Computed values

According to GGA-PBEsol, indium aluminum oxide (InAlO3) [R3m] has a volume of 11.1 Å³/atom.
At the GGA-PBEsol level, Zn2SSe [P3m1] (P3m1-ordered, unlike-pair fraction 38%) shows a volume of 20.8 Å³/atom.
At the GGA-PBE level, Hg2SSe [P-4m2] (+1% biaxial strain in the (001) plane, other dimensions held) shows an energy relative to the unstrained cell of 1.642 meV/atom and a mean in-plane stress, positive in tension of 0.924 GPa.
At the MACE-MPA-0 (machine-learned potential) level, TiGeSi2O8 [Immm] (-1% biaxial strain in the (100) plane) shows an energy relative to the unstrained cell of 2.478 meV/atom and a mean in-plane stress, positive in tension of -4.452 GPa.
According to GGA-PBEsol, the Ta-Ru compound Ta3Ru2 [P4/mmm] (pressure: 1.5 GPa) has a lattice constant a of 3.179 Å, a lattice constant c of 15.65 Å, a density of 15.65 g/cm³, a mean distance to the nearest neighbour of 2.731 Å, a shortest distance from Ta to its first shell of neighbours of 2.709 Å and a longest distance from Ta to its first shell of neighbours of 3.280 Å.
According to GGA-PBE, lithium cobalt fluoride (LiCoF4) [I41/amd] has a largest spin moment on one atom of 2.876 μB. Measurements on LiCoF4 (P21/c) find an ordered moment of 3.62 μB (for Co, 2 K, neutron powder diffraction).
According to LDA, niobium molybdenum sulfide (Nb3MoS8) [R3m] (remark: doubtful) has a density of states within about 0.4 eV of the Fermi level of 0.569 states/eV per atom.
According to r²SCAN, the Pt-Ir-In compound Pt2IrIn [P4/mmm] (remark: doubtful: it includes the strain energy of another functional's geometry) has a formation energy of -0.22 eV/atom.
According to PET-OMat-S (machine-learned potential), CsCNS [Pnma] ((001)-plane biaxial strain: -0.5%) has a volume of 28.3 Å³/atom. When unstrained CsCNS (Pnma) is measured, the volume is 26.31 Å³/atom (diffraction).
At the GGA-PBE level, Na2S (sodium monosulfide) [P63/mmc] shows a lattice constant a of 4.661 Å, a lattice constant c of 6.626 Å, a density of 2.079 g/cm³, a mean distance to the nearest neighbour of 2.848 Å, a shortest distance from S to its first shell of neighbours of 2.691 Å and a longest distance from S to its first shell of neighbours of 2.691 Å. Experimentally, Na2S (cubic, Fm-3m) has a density of 1.856 g/cm³ (287 K).
At the GGA-PBE level, niobium titanium aluminum carbide (NbTiAlC) [P-6m2] (remark: doubtful: it includes the strain energy of another functional's geometry) shows a formation energy of -0.69 eV/atom.
At the PBE+D3(BJ) level, MoSeTe [P-3m1] ((0001)-plane biaxial strain: -3.6%) shows a lowest optical phonon at the zone centre (negative if imaginary) of 31.76 cm⁻¹.